Computed values

* L12 Ir₃Zr: r2SCAN+rVV10 electronic density of states near the Fermi level (within about 0.2 eV) 0.650 states/eV per atom, mean Fermi speed 5.279 10⁵ m/s
* cubic trisodium antimonide: PET-OMAD-S (machine-learned potential) (remark: without LO-TO splitting) highest Γ-point phonon frequency 163 1/cm
* ringwoodite (dimagnesium silicate), (001) plane strained biaxially by -0.8%: HSE06@PBE calculated minimum direct band gap 7.047 eV; vs measured: unstrained Mg2SiO4 (forsterite, Pnma): band gap 8.4 eV (single crystal)
* B1 tantalum monocarbide, (001) plane strained biaxially by +1.6%: MACE-MPA-0 (machine-learned potential) lowest q = 0 optical phonon frequency ν_opt (minus sign if imaginary) 391.3 1/cm
* layered LiO₂Rh (R3̄m, no. 166): WC calculated minimum direct band gap 1.369 eV
* fluorite-type Ga₂Pt (Fm3̄m, no. 225): DFT-PBE V/N 18.2 Å³/atom; vs measured: volume 17.21 Å³/atom (diffraction)
* Li3Sb (Fm-3m): PBEsol+D3 harmonic average of the effective mass of holes over crystal directions 0.272 mₑ
* hexagonal gallium(III) nitride, (0001) plane strained biaxially by -2%: DFT-PBEsol Θ_D (elastic) 616.9 K; vs measured: unstrained GaN (P63mc): Debye temperature 600 K (298 K)